Calculated properties

When a neutral Ga vacancy in AlCu2GaO4 in P-3m1 (32-atom cell, from the pure elements) is calculated with DFT (PBEsol), the energy of formation is 6.8 eV.

We ran PW91 on the (11-20) surface of Ga2AlSb3 in P3m1 (6.6 Å film) (remark: doubtful: it includes the strain energy of another functional's geometry) and found that its surface energy γ is 0.5 J m-2.

We ran DFT (PBEsol) on the (110) intermetallic ScZrGa2 surface in Pmmm (7.2-Å-thick slab) and found that its density of electronic states g(E) within roughly 0.2 eV on either side of the Fermi level is 0.800 states/eV per atom.

We ran PBE+D3(BJ) on antimony telluride in Pnma and found that its a-axis length is 12.45 angstrom, its lattice parameter b is 4.209 angstrom, its c is 12.00 angstrom, its mass density is 6.617 g/cm3, its average nearest-neighbor distance ⟨dNN⟩ is 2.902 angstrom and its average interlayer spacing is 6.225 angstrom. Experimentally, Sb2Te3 (rhombohedral, R-3m) has a density of 6.5 g/cm³.

When the neutral F vacancy (site 3 of 4) in CsP4F13 in I-4 (36-atom cell, chemical potentials of the pure elements) is calculated with DFT (PBE), the energy of formation is 4.5 eV.

We ran SevenNet-l3i5 (machine-learned potential) on a sheet of CrCl3 and found that its average in-plane Young's modulus Y2D is 35.51 N/m.

We ran DFT (r2SCAN) on ordered SnTe0.75S0.25 in Pm-3m and found that its average volume per atom is 31 Å³/atom.

When Rb4MoSe2S2 in Cmm2 is calculated with DFT (PBEsol), the net spin moment is 0.2 μB/atom.

When ZrSn2GeO8 in I-4 is calculated with DFT (PBE), the E_form is -2.0 eV/atom.

We ran DFT (PBE) on the (010) surface of CoNiSi in Pnma (5.5 Å film) and found that its density of electronic states g(E) within roughly 0.2 eV on either side of the Fermi level is 1.160 states/eV per atom.

When the (100) surface of Zr5CN4 in C2/m (14.0 Å film) is calculated with WC (remark: doubtful: it includes the strain energy of another functional's geometry), the surface energy γ is 3.0 J m-2.

We ran AM05 on the (001) intermetallic Au2Ni3Sn2 surface in C2/m (15.1-Å-thick slab) (remark: doubtful: it includes the strain energy of another functional's geometry) and found that its surface energy γ is 1.3 J m-2.

We ran HSE06@PBE on zinc metasilicate in R32 and found that its calculated widest DOS gap near the Fermi level EF is 5.268 eV and its calculated E_LUMO − E_HOMO is 5.268 eV.

We ran revPBE on intermetallic Cu3Zn2Pd in P-3m1 and found that its E_form is -0.2 eV/atom.

When the neutral As vacancy (site 1 of 4) in ordered InP0.2As0.8 in Cm (30-site supercell) is calculated with DFT (r2SCAN) (remark: doubtful: the moment doesn't fit the electron count, so bands are partly filled on this k-mesh), the cell spin magnetic moment is 0.875 μB and the maximum local spin moment is 0.096 μB.

When AuTe2I in Pmma is calculated with DFT (PBE), the average volume per atom is 32 Å³/atom. When it is measured, the volume is 30.24 Å³/atom (diffraction).

When the (001) copper surface (8.9-Å-thick slab) is calculated with DFT (LDA), the WF is 4.8 eV. Measurements on it find a work function of 4.6 eV (single crystal, (001) face).

We ran HSE06@PBE on the (100) HInO2 surface in Pmn21 (9.9-Å-thick slab) and found that its calculated electronic band gap is 3.4 eV. Experimentally, HInO2 (Pmn21) has an optical gap of 3.7 eV (at an unstated temperature, by diffuse reflectance, on a powder).

We ran DFT (PBE) on the (100) surface of sodium scandium zinc nitride (NaScZn4N4) in P2/m (5.8-Å-thick slab) (remark: doubtful: it includes the strain energy of another functional's geometry) and found that its surface energy γ is 0.8 J m-2.

When TiMoN2 in P3m1 is calculated with DFT (PBEsol), the a-axis length is 2.845 angstrom and the c is 11.03 angstrom.

We ran RPBE on the (110) intermetallic ScVAl2 surface in Pmmm (6.9-Å-thick slab) and found that its calculated electronic band gap is 0.0 eV.

We ran PET-OMat-S (machine-learned potential) on nickel indium antimonide (Ni2InSb) in Pmn21 and found that its average volume per atom is 17 Å³/atom.

When the (110) rocksalt sodium bromide surface (10.5-Å-thick slab) is calculated with DFT (LDA), the EA is 2.5 eV. When NaBr (Fm-3m) is measured, the electron affinity is 0.4 eV (experimental parameter quoted from the review by Poole et al.).

We ran PET-OMAD-S (machine-learned potential) on the (001) γ-aluminum hydride surface (8.6-Å-thick slab) and found that its surface energy γ is 0.9 J m-2.